GFN1-xTB (tight binding) gives Ag (space group Im-3m) a volume of 19 Å³/atom. As measured, Ag (Fm-3m) has a volume of 17.05 Å³/atom (293 K, diffraction).